LDA gives MgCd2HgTe4 in P-42m, No. 111 (at 4 GPa) a volume per atom of 30.7 Å^3/atom. PBEsol gives TaPd2 in Cmcm a lowest optical-branch frequency at the BZ center (negative for an imaginary mode) of 36.22 1/cm. LDA gives Cs2NaNbSe4 in I-42m, No. 121 a harmonic mean of the directional hole effective masses of 0.995 m0, a Voigt–Reuss–Hill shear modulus of 6.39 GPa, a polycrystalline Young's modulus (Hill) of 17.36 GPa, a C11 of 46.70 GPa and a C12 of 8.09 GPa. r2SCAN predicts that Sr2Ga3Al4Si in P-4m2, No. 115 has a crystallographic density D_x of 4.098 g/cc, a mean distance to the closest neighbouring atom of 2.748 Å, a length of lattice vector a of 4.450 Å, a c-axis lattice parameter of 10.65 Å and a Ga-site bond distance averaged over the first neighbor shell of 2.621 Å. HSE06 predicts that Mg2AgGaSe4 in I-42m, No. 121 ([100], [001] shear strain component = +1.12%) has a computed band gap of 2.48 eV. HLE17 predicts that Al5N2P2As in R3m, No. 160 has a computed band gap of 0.00 eV. r²SCAN+rVV10 gives CoP2O6 in P-31m (remark: not the ground state) a maximum atom-resolved spin moment of 2.691 Bohr magnetons. PBEsol predicts that barium aluminum niobate in Fm-3m, No. 225 (remark: without LO-TO splitting) has a highest-frequency Γ mode without LO–TO splitting of 760 1/cm. HSE06 gives zinc-blende ZnSe in F-43m (at 0.5 GPa) (remark: without LO-TO splitting) a highest-frequency Γ mode without LO–TO splitting of 206 1/cm. Experiment gives ZnSe (zinc blende, F-43m) at ambient pressure a highest zone-centre phonon of 205 cm⁻¹ (powder, 300 K, Raman scattering). PBEsol predicts that ZrMoV4 in F-43m has a directionally averaged bare plasma frequency of 2.993 eV, a ρ_0λ averaged over transport directions of 10.78 10⁻¹⁶ Ω m², a ν_H of 0.432, a longitudinal sound velocity v_l (polycrystalline) of 5.561 km/s, a transverse elastic wave velocity in the polycrystal of 1.929 km/s and an elastic-constant Debye temperature T_D of 265.5 K. PET-OMAD-S (machine-learned potential) predicts that NaLiCs2S2 in C2/m, No. 12 has a lowest optical-branch frequency at the BZ center (negative for an imaginary mode) of 40.67 1/cm. PET-OMat-S (machine-learned potential) gives Ga5N2AsSb2 in R3m a C44 of 23.58 GPa, a ν_H of 0.382, a longitudinal sound velocity v_l (polycrystalline) of 3.732 km/s, a transverse elastic wave velocity in the polycrystal of 1.634 km/s and an elastic-constant Debye temperature T_D of 199.8 K.